## Ba3 Sn5 (Cmcm)
DFT-r2SCAN results
heat of formation: -0.72 eV per atom

## Ga1 La1 Te2 (Cmcm)
HSEsol results
volume per atom: 32.1 Å^3/atom

## Ga1 In1 Mg1 Te4 (I-4)
DFT-HSE06 results
theoretical smallest direct gap: 2.13 eV

## Al4 O7 Sr1 (C2/c)
derived from HSE06, and from the Bethe-Salpeter equation (on r2SCAN's bands, from G0W0's gap), with any spin-orbit correction results
lowest bright exciton energy (incl. any SOC shift): 6.27 eV

## O24 P6 V4 Zn1 (P-1)
r2SCAN+U results
r2SCAN+U BTE phonon MFP at 50% thermal conductivity accumulation at room temperature: 12.2 nm
4-phonon to total scattering rate ratio τ_4ph⁻¹/τ_tot⁻¹ for heat-carrying modes (phonon BTE, r2SCAN+U, 300 K): 11.8 %

## Cu2 Ge1 S3 Te1 Zn1 (Cm)
DFT-HSE06 results
theoretical E_gap: 1.13 eV

## Al1 Se1 (P63/mmc)
r2SCAN+rVV10 results
lattice thermal conductivity along the most conductive direction at room temperature (dispersion-corrected r2SCAN): 33.7 W m-1 K-1

## Pr7 Pt3 (P63mc)
DFT-r2SCAN results
compression modulus: 54 GPa

## Ag2 Si1 Te4 Zn1 (I-4)
DFT-r2SCAN results
compression modulus: 47 GPa

## La2 O4 Sr1 (Cmce), start: r²SCAN, carriers: holes
G₀W₀@r2SCAN, with spin-orbit coupling where it matters, at 300 K results
valence-band density of states mass from G₀W₀: 1.72 mₑ

## O6 Sb1 Sc1 Sr2(111) surface (P21/c)
DFT-r2SCAN results
surface formation energy: 1.43 J/m^2

## As2 Nb1 Ni1(001) surface (Pnma), treated as non-magnetic
DFT-r2SCAN results
surface formation energy: 1.18 J/m^2

## Ca1 O9 Zr4 (P4/n)
DFT-HSE06 results
heat of formation: -3.48 eV per atom

## B2 Cr1 Fe3 (Fmm2)
revTPSS results
heat of formation: -0.34 eV per atom

## Cu7 O19 V6 (P-1)
Boltzmann equation in r2SCAN+U results
relative contribution of phonon coherences to the lattice thermal conductivity at room temperature (BTE, r2SCAN+U): 23.53 %
mean relative phonon linewidth at room temperature (r2SCAN+U): 5.5 %

## Sc2 Sn1 Te4 (Pnma)
r2SCAN+rVV10 results
volume per atom: 30.1 Å^3/atom

## Al2 In1 P3 (Cc)
r2SCAN+rVV10 results
highest AO figure of merit for longitudinal acoustic waves: 6.38 10⁻¹⁵ s³/kg
maximum Brillouin figure of merit n⁷p²/(ρv): 10.5 10⁻⁹ m² s/kg
pressure coefficient of the mean refractive index: -4.68 10⁻³ per GPa
highest photoelastic stress coefficient: 17.93 per TPa

## Ga5 Mn1 V1 (Cmmm)
PBEsol, Reuss's bound at 300 K results
PBEsol-calculated K_Reuss at room temperature: 112.4 GPa

## B2 Nd1 Rh3 (P6/mmm)
DFT-r2SCAN results
relative spread of the superconducting gap over the Fermi surface (r2SCAN, with any SOC correction): 90 %
clean-limit London penetration depth (r2SCAN, with any spin-orbit correction): 52 nm
coherence length ξ of the defect-free superconductor from r2SCAN, with any correction for spin-orbit interaction: 113 nm
λep⟨(ħω)²⟩: 428 meV²
logarithmic average phonon frequency ω_log in r2SCAN, including any spin-orbit correction: 14.4 meV

## Li4Ni3Fe(PO4)4 (Pm)
r2SCAN+U results
compression modulus: 108 GPa

## C3 Hf1 Nb2 (I4/mmm), spin-orbit: if heavy
Ziman's formula (on r2SCAN's electron-phonon coupling, with PBEsol's spin-orbit correction) results
phonon-limited TCR at room temperature (r2SCAN, including any SOC correction): 0.401 % per K

## 1T-SnSe2 (P-3m1)
Boltzmann equation in r2SCAN+rVV10 results
relative coherence contribution to the lattice thermal conductivity at room temperature (BTE, r2SCAN): 1.00 %
ratio of maximum to minimum directional lattice thermal conductivity at room temperature from the Boltzmann transport equation with the r2SCAN functional: 6.48
minimum principal component of κph(300 K) from the BTE at the r²SCAN level: 1.49 W m-1 K-1
r2SCAN BTE mode-averaged phonon linewidth normalized by frequency at room temperature: 1.50 %
r2SCAN BTE lattice thermal conductivity at room temperature, averaged over x, y and z: 6.95 W m-1 K-1
experiment: thermal conductivity 0.9 W/(m K) (single crystal, along c, 300 K, laser flash)

## Mg1 S4 Zn3 (P-43m)
DFT-HSE06 results
volume per atom: 20.6 Å^3/atom

## TaNiSi (Pnma)
DFT-r2SCAN results
calculated density: 11.20 g cm⁻³
energy above the convex hull of competing phases: -48 meV/atom
cohesive energy Ec: 6.44 eV per atom
density of states at the Fermi level: 0.53 per eV per atom

## O4 Sr1 Te1 (P21/c)
r2SCAN+rVV10 results
theoretical E_gap: 3.20 eV

## N5 Sc4 Ti1 (I4/mmm)
DFT-PBEsol results
electron-phonon resistivity at 300 K: 24.7 μΩ·cm

## stannite Cu2HgGeS4 (I-42m)
Boltzmann equation in the hybrid HSE06 results
relative coherence contribution to the lattice thermal conductivity at room temperature (HSE06): 5.44 %
κL,max/κL,min at room temperature (HSE06, BTE): 1.71
lattice contribution to the thermal conductivity at room temperature, minimized over direction (Boltzmann equation, HSE06 hybrid functional): 1.51 W m-1 K-1
mean phonon Γ/ω (HSE06, 300 K): 3.6 %
orientationally averaged κph at room temperature from the BTE with HSE06 force constants: 2.22 W m-1 K-1

## Cu2Ga3 (P-3m1)
DFT-r2SCAN results
theoretical E_gap: 0.00 eV

## GeSiTe3 (P-31m), (0001) surface
DFT-r2SCAN results
surface formation energy: 0.05 J/m^2

## Bi2S3 (Pnma)
HSE06+D3 results
theoretical E_gap: 1.86 eV
experiment: band gap 1.3 eV (298 K)

## Bi2 Sr2 Te5 (P-3m1), temperature: 600, bands: hse06, carriers: electrons, doping: 19
strained cells' stresses (r2SCAN+rVV10) results
longitudinal modulus used as AMSET input: 59 GPa

## Al3 Si1 (Pm-3m)
r2SCAN+rVV10, Reuss's bound at 300 K results
r2SCAN Reuss-averaged bulk modulus at room temperature: 81.4 GPa